{"compound": "tetragonal As2F2OSr2Ti2", "space_group": "No. 139", "measured": "a = 4.049 Å", "method": "r2SCAN", "lattice constant a [Å]": 4.035, "lattice constant c [Å]": 19.54, "density [g/cm³]": 4.956, "mean distance to the nearest neighbour [Å]": 2.370, "shortest distance between two atoms [Å]": 2.018}
{"compound": "rhombohedral intermetallic Ca4Pt3", "space_group": "No. 166", "method": "r2SCAN", "lattice constant a [Å]": 4.900, "lattice constant c [Å]": 24.01, "density [g/cm³]": 7.441, "mean distance to the nearest neighbour [Å]": 2.993, "shortest distance between two atoms [Å]": 2.993}
{"compound": "WRh2", "space_group": "P21/m", "method": "r2SCAN", "lattice constant a [Å]": 2.755, "lattice constant b [Å]": 4.376, "lattice constant c [Å]": 7.228, "density [g/cm³]": 15.12, "mean distance to the nearest neighbour [Å]": 2.693, "mean distance from W to its 12 nearest neighbours [Å]": 2.721}
{"compound": "orthorhombic VAl4O7 (vanadium aluminum oxide)", "space_group": "No. 63", "system": "Ti_V defect, site fraction 1/4", "method": "r2SCAN", "lattice constant a [Å]": 12.77, "lattice constant b [Å]": 7.175, "lattice constant c [Å]": 5.997, "mean distance from the doped site to its 5 nearest neighbours [Å]": 2.172, "change in volume per atom [%]": 0.362}
{"compound": "Ta2Cr2O11", "space_group": "R-3m", "system": "H substituting for O (site 3 of 3), 1 in 22", "method": "r2SCAN+rVV10", "lattice constant a [Å]": 5.419, "lattice constant c [Å]": 23.75, "mean distance from the doped site to its nearest neighbour [Å]": 1.596, "change in volume per atom [%]": -2.676}
{"compound": "wurtz-stannite CdCu2Se4Si", "system": "Ta_Cd defect, site fraction 1/4", "method": "r2SCAN", "lattice constant a [Å]": 8.005, "lattice constant b [Å]": 6.812, "lattice constant c [Å]": 6.560, "mean distance from the doped site to its 4 nearest neighbours [Å]": 2.530, "change in volume per atom [%]": -0.246}
{"compound": "Pb2Sn2S3Se", "space_group": "R-3m", "system": "Ga substituting for Pb, 1 in 8", "method": "r2SCAN", "lattice constant a [Å]": 4.180, "lattice constant c [Å]": 41.08, "mean distance from the doped site to its 6 nearest neighbours [Å]": 2.956, "change in volume per atom [%]": -1.502}
{"compound": "cubic Ba2NbIrO6 (barium niobium iridium oxide)", "space_group": "No. 225", "system": "La_Ba defect, site fraction 1/6", "method": "r2SCAN", "lattice constant a [Å]": 8.133, "mean distance from the doped site to its 12 nearest neighbours [Å]": 2.818, "change in volume per atom [%]": 0.332}
{"compound": "hexagonal intermetallic BaPd3Ga2", "space_group": "No. 191", "system": "Si_Ga defect, site fraction 1/12", "method": "r2SCAN", "lattice constant a [Å]": 5.833, "lattice constant c [Å]": 3.915, "mean distance from the doped site to its 6 nearest neighbours [Å]": 2.495, "change in volume per atom [%]": -0.114}
{"compound": "cubic La3InC (lanthanum indium carbide)", "space_group": "No. 221", "measured": "a = 5.197 Å", "method": "PBEsol", "lattice constant a [Å]": 5.165, "density [g/cm³]": 6.551, "mean distance to the nearest neighbour [Å]": 2.796, "mean distance from C to its 6 nearest neighbours [Å]": 2.583}
{"compound": "orthorhombic BaIn2S2Se2", "space_group": "No. 66", "method": "r2SCAN", "lattice constant a [Å]": 6.710, "lattice constant b [Å]": 11.28, "lattice constant c [Å]": 11.23}
{"compound": "cubic perovskite KO3Ta", "system": "Ru_Ta defect, site fraction 1/8", "method": "r2SCAN", "lattice constant a [Å]": 3.978, "mean distance from the doped site to its 6 nearest neighbours [Å]": 1.972, "change in volume per atom [%]": -0.895}
{"compound": "FeCoSi", "space_group": "Pnma", "measured": "a = 4.942, b = 3.776, c = 7.172 Å (powder, Guinier X-ray diffraction, on the paper's own axes)", "method": "PBEsol", "lattice constant a [Å]": 4.801, "lattice constant b [Å]": 3.718, "lattice constant c [Å]": 7.040, "density [g/cm³]": 7.551, "mean distance to the nearest neighbour [Å]": 2.309, "shortest distance between two atoms [Å]": 2.284}
{"compound": "hexagonal La5Sn3O (lanthanum tin oxide)", "space_group": "No. 193", "system": "P_O defect, site fraction 1/4", "method": "r2SCAN", "lattice constant a [Å]": 9.495, "lattice constant c [Å]": 6.969, "mean distance from the doped site to its 6 nearest neighbours [Å]": 2.903, "change in volume per atom [%]": 3.184}
{"compound": "cubic intermetallic Rh3Sn", "space_group": "No. 221", "system": "Zn_Sn defect, x_Zn = 11.1%", "method": "r2SCAN", "lattice constant a [Å]": 3.910, "mean distance from the doped site to its 12 nearest neighbours [Å]": 2.724, "change in volume per atom [%]": -1.003}
{"compound": "CaTi3Bi4", "space_group": "Fmmm", "system": "Ta substituting for Ti (site 2 of 2), 1 in 12", "method": "r2SCAN", "lattice constant a [Å]": 5.935, "lattice constant b [Å]": 10.40, "lattice constant c [Å]": 25.29, "mean distance from the doped site to its 10 nearest neighbours [Å]": 2.976, "change in volume per atom [%]": 0.021}
{"compound": "orthorhombic BaMg2AuSi (barium magnesium gold silicide)", "space_group": "No. 42", "method": "r2SCAN", "lattice constant a [Å]": 6.481, "lattice constant b [Å]": 6.491, "lattice constant c [Å]": 11.60, "density [g/cm³]": 5.593, "mean distance to the nearest neighbour [Å]": 2.841, "mean distance from Au to its 5 nearest neighbours [Å]": 2.775}
{"compound": "trigonal AlBaO8P2", "space_group": "No. 164", "method": "r2SCAN", "lattice constant a [Å]": 5.068, "lattice constant c [Å]": 7.290}
{"compound": "tetragonal Sc2InN3 (scandium indium nitride)", "space_group": "No. 129", "method": "r2SCAN", "lattice constant a [Å]": 3.224, "lattice constant c [Å]": 13.72, "density [g/cm³]": 5.745, "mean distance to the nearest neighbour [Å]": 2.244, "shortest distance between two atoms [Å]": 2.211}
{"compound": "tetragonal Zr3Te2 (zirconium telluride)", "space_group": "No. 139", "method": "r2SCAN+D3(BJ)", "lattice constant a [Å]": 3.747, "lattice constant c [Å]": 18.08}
{"compound": "rhombohedral ordered Ga0.625Al0.375N", "space_group": "No. 160", "system": "O_N defect (site 3 of 8), x_O = 12.5%", "method": "r2SCAN", "lattice constant a [Å]": 3.150, "lattice constant c [Å]": 62.60, "mean distance from the doped site to its 4 nearest neighbours [Å]": 2.020, "change in volume per atom [%]": 1.722}
{"compound": "NbVO5", "space_group": "Pnma", "system": "Bi substituting for Nb, 1 in 4", "method": "r2SCAN", "lattice constant a [Å]": 11.93, "lattice constant b [Å]": 5.515, "lattice constant c [Å]": 6.958, "mean distance from the doped site to its 6 nearest neighbours [Å]": 2.070, "change in volume per atom [%]": -0.901}
{"compound": "RuB2", "space_group": "Pmmn", "system": "Ge substituting for Ru, 1 in 8", "method": "r2SCAN", "lattice constant a [Å]": 2.882, "lattice constant b [Å]": 4.669, "lattice constant c [Å]": 4.027, "mean distance from the doped site to its 8 nearest neighbours [Å]": 2.216, "change in volume per atom [%]": 0.767}
{"compound": "hexagonal intermetallic Ca3Mg4", "space_group": "No. 176", "method": "r2SCAN", "lattice constant a [Å]": 9.517, "lattice constant c [Å]": 5.453, "density [g/cm³]": 1.689, "mean distance to the nearest neighbour [Å]": 3.344, "shortest distance between two atoms [Å]": 3.258}